Sn2Re2S7Se (P3m1) / DFT-PBE / computed band gap: 0.00 eV
InGaO3 (R3c), -1.5% biaxial strain in the (0001) plane / HSE06@PBE / computed band gap: 3.45 eV [expt.: unstrained InGaO3 (β-Ga2O3 type, C2/m): band gap = 3.3 eV (approximate)]
LiNO3 (R3m) / DFT-PBE / computed band gap: 2.55 eV
Sr2Zr2OSe5 (Amm2) / rVV10 / computed band gap: 0.35 eV
AlN (P-6m2) / hybrid DFT (HSE06) / computed band gap: 1.18 eV [expt.: AlN (hexagonal): band gap = 6.2 eV (300 K, direct)]
CuAu-ordered GaAs0.5P0.5 (P-4m2) / GW (G0W0 from PBE) / computed band gap: 1.36 eV [expt.: GaAs0.5P0.5 (alloy, F-43m): band gap = 2.0 eV (300 K)]
ordered Rb0.5Na0.5HO (Pm), uniaxial ε_[001] = -3%, ε_⊥ = 0 / GW (G0W0 from PBE) / computed band gap: 5.27 eV
SbGa3PAs3 (Pm) / PBE+D3(BJ) / computed band gap: 0.00 eV
Y3InN4 (I4/mmm) / DFT (r2SCAN) / computed band gap: 1.34 eV
AgAu2In (F-43m) / PBE+D3(BJ) / computed band gap: 0.00 eV
ZrMo2Nb2N5 (Imm2) / DFT-PBE / computed band gap: 0.00 eV
ordered GeS0.5Te0.5 (Cm), biaxially strained by -3% in the (100) plane, cell otherwise fixed / HSE06@PBE (remark: doubtful: the step to a band edge, which was taken from another method's bands, may not hold here) / computed band gap: 0.35 eV
Cs2ZnS2 (Ibam), on the lattice of Cs2MnS2 / DFT (LDA) / computed band gap: 2.64 eV
ordered Cd0.5Zn0.5Se (P63mc) / HSE06@PBE / computed band gap: 1.61 eV [expt.: Cd0.5Zn0.5Se (alloy, F-43m): band gap = 2.1 eV (experimental value quoted from Adachi's 2009 compilation)]
NiCu4Al2 (R3m) / DFT-PBEsol / computed band gap: 0.00 eV
Co2Ni3Si10 (Immm), sheared by +2.25% between the [100] and [001] axes / DFT-PBE / computed band gap: 0.00 eV